Benchmark for Ga7Te10 (R32)

Formation energy. Calculations give -0.388 eV/atom with r²SCAN+rVV10, -0.421 eV/atom with PET-MAD-S 1.6 (machine-learned potential), -0.392 eV/atom with r²SCAN+D3(BJ), -0.356 eV/atom with SevenNet-0 (machine-learned potential), -0.29 eV/atom with PBEsol, -0.412 eV/atom with r2SCAN, -0.336 eV/atom with PET-OMat-S (machine-learned potential), -0.288 eV/atom with PET-OMat-S+D3(BJ) (machine-learned potential), -0.434 eV/atom with HSE06, -0.339 eV/atom with PBE, -0.337 eV/atom with SevenNet-l3i5 (machine-learned potential) and -0.367 eV/atom with MACE-MPA-0 (machine-learned potential). Measurements give -958 kJ/mol, or -0.584 eV per atom (formation enthalpy, relying on a tabulated enthalpy of Ga₂Te₃, at 298 K, by the electromotive force method).